Computed values

compound & space group & system & method & remark & result & measured \\
\hline
cubic BaNbO$_{3}$ & - & - & OFR2 & - & DOS within ~0.4 eV of E$_{F}$ 0.253 states/eV per atom & - \\
HfZrPt4Ni2 & I4/mmm & - & DFT-LDA & - & DOS within ~0.4 eV of E$_{F}$ 0.326 states/eV per atom; highest Gamma-point phonon wavenumber of the calculated cell 238.9 cm⁻¹; energy of mixing ΔE$_{mix}$ (reference states: HfPt$_{2}$Ni and ZrPt$_{2}$Ni, both in space group P4/mmm) 0.566 meV atom⁻¹ & - \\
Sn$_{2}$TeS$_{2}$ & C2/m & - & rev-vdW-DF2 & - & DOS within ~0.4 eV of E$_{F}$ 0.425 states/eV per atom & - \\
Sc$_{2}$AsSe & C2/m & - & GGA-PBEsol & - & DOS within ~0.4 eV of E$_{F}$ 0.402 states/eV per atom & - \\
Ta2RhAl3 & P63/mmc & - & r2SCAN+rVV10 & - & DOS within ~0.4 eV of E$_{F}$ 0.530 states/eV per atom & - \\
RuTi$_{2}$ & I4/mmm & - & GGA-PBEsol & doubtful: it relaxed to a cell whose proportions differ from the given one's by over 8% & DOS within ~0.4 eV of E$_{F}$ 1.004 states/eV per atom; highest Gamma-point phonon wavenumber of the calculated cell 335.0 cm⁻¹ & - \\
Ti$_{3}$W$_{2}$Al & P4/mmm & - & r2SCAN meta-GGA & - & DOS within ~0.4 eV of E$_{F}$ 0.936 states/eV per atom; highest Gamma-point phonon wavenumber of the calculated cell 342.4 cm⁻¹ & - \\
Cd$_{3}$Al$_{2}$O$_{6}$ & I4/mmm & P = 6 GPa & GGA-PBEsol & - & DOS within ~0.4 eV of E$_{F}$ 0.038 states/eV per atom & - \\
In$_{3}$AlN$_{2}$SbP & Cm & - & r2SCAN meta-GGA & - & DOS within ~0.4 eV of E$_{F}$ 0.083 states/eV per atom; Hill shear modulus 32.84 GPa; Young's modulus (Voigt–Reuss–Hill average) 87.00 GPa; highest Gamma-point phonon wavenumber of the calculated cell 660.9 cm⁻¹; Hill-averaged Poisson ratio 0.325; longitudinal wave speed c$_{L}$ in a polycrystal 4.782 km/s & - \\
Hf$_{2}$MoC$_{3}$ & C2/m & - & GGA-PBEsol & - & DOS within ~0.4 eV of E$_{F}$ 0.248 states/eV per atom; highest Gamma-point phonon wavenumber of the calculated cell 689.8 cm⁻¹ & - \\
Sn$_{5}$GeSi$_{3}$C$_{3}$ & Cm & +1% (010) biaxial strain & HSE06 hybrid DFT & - & DOS within ~0.4 eV of E$_{F}$ 0.058 states/eV per atom; strain energy 2.574 meV atom⁻¹; ⟨σ$_{∥}$⟩ (tension positive) 2.004 GPa & - \\
MnGa$_{4}$ & Im$\bar{3}$m & - & OFR2 & - & DOS within ~0.4 eV of E$_{F}$ 0.301 states/eV per atom; largest atomic spin magnetic moment 1.425 μ_B & ordered moment 0.8 μB (cubic PtHg4 type, for Mn, 1.5 K, neutron powder diffraction) \\
ScAgIn & Pm & - & HSE06 hybrid DFT & - & DOS within ~0.4 eV of E$_{F}$ 0.555 states/eV per atom & - \\
Hf$_{4}$RhAu & P4/mmm & - & r2SCAN meta-GGA & - & DOS within ~0.4 eV of E$_{F}$ 0.562 states/eV per atom & - \\
LaScGa$_{2}$ & Cmmm & - & rVV10 & - & DOS within ~0.4 eV of E$_{F}$ 0.670 states/eV per atom & - \\
Ca$_{4}$CuAu$_{3}$Ga$_{2}$ & Cm & - & GGA-PBEsol & - & DOS within ~0.4 eV of E$_{F}$ 0.497 states/eV per atom; Hill shear modulus 25.00 GPa; Young's modulus (Voigt–Reuss–Hill average) 66.37 GPa; highest Gamma-point phonon wavenumber of the calculated cell 212.0 cm⁻¹; energy of mixing ΔE$_{mix}$ (reference states: Ca$_{2}$Cu$_{2}$Ga and Ca$_{2}$Au$_{2}$Ga, both in space group Immm) -8.373 meV atom⁻¹; Hill-averaged Poisson ratio 0.328 & - \\